Calculated properties

rhombohedral ordered K0.5Li0.5TaO3 [R32] / PBEsol / lowest zone-center optical phonon frequency (negative if imaginary): -155.1 cm-1
AuGaBr4, ultrathin sheet, in the AgGaBr4 lattice / PBE / mean NN distance: 2.609 Å / vertical height h between the lowest and highest atoms: 3.122 Å / average of the 6 shortest interatomic distances from the Au site: 2.877 Å
HfGeNb2O8 [Pmm2] / r2SCAN+rVV10 / mean density of states in a window of roughly ±0.4 eV centred on EF: 0.417 states/eV per atom
Ga3NPAs [P3m1] / PET-MAD-S 1.6 (machine-learned potential) / formation enthalpy: -0.3 eV per atom
As2S3 [R-3m] / HSEsol / theoretical VBM–CBM gap: 1.1 eV; vs experiment: As2S3 (amorphous): band gap 2.4 eV
orthorhombic AlC2N [Pmm2] / SCAN / mean density of states in a window of roughly ±0.2 eV centred on EF: 0.053 states/eV per atom
rhombohedral ReFePt4Ga2 [R-3m] / PET-OMat-S (machine-learned potential) / atomic volume: 15 Å³/atom
tetragonal Ca2BiTaO6 [I4/m], pressurized to 8 GPa / optB88-vdW / electron effective mass: 0.63 m₀
rock-salt PbSe [Fm-3m], under uniaxial strain of +2% in the [110] direction / GW (G0W0 from PBEsol) / theoretical smallest valence-to-conduction band gap at the same k-point: 0.703 eV; vs experiment: unstrained PbSe (rocksalt, Fm-3m): smallest direct gap 0.29 eV (300 K)
monoclinic MgVAsO6 [Cm], under uniaxial strain of -0.75% in the [001] direction / PBEsol / atomic volume: 12 Å³/atom
w-AlN / rVV10 / structural energy difference relative to the P-6m2 form: -441.7 meV/atom
orthorhombic RuCS [Pmn2_1], -3.6% (100) biaxial strain, out-of-plane dimension fixed / PBEsol / mean density of states in a window of roughly ±0.2 eV centred on EF: 0.249 states/eV per atom
2H-MoTe2, pressurized to 0.5 GPa / LDA / lowest zone-center optical phonon frequency (negative if imaginary): 32.74 cm-1
orthorhombic Au3Cu4 [Imm2], (001) in-plane biaxial strain of +1% / PET-OMAD-S (machine-learned potential) / strain energy Es: 0.983 meV/atom / average in-plane stress (σxx + σyy)/2 (tensile > 0): 1.147 GPa
orthorhombic TiMo2PtTe8 [Pmm2] / r²SCAN / mean density of states in a window of roughly ±0.4 eV centred on EF: 0.227 states/eV per atom
cubic Pb [Im-3m] / optB86b-vdW / atomic volume: 31 Å³/atom; vs experiment: Pb (Fm-3m): volume 30.32 Å³/atom (diffraction)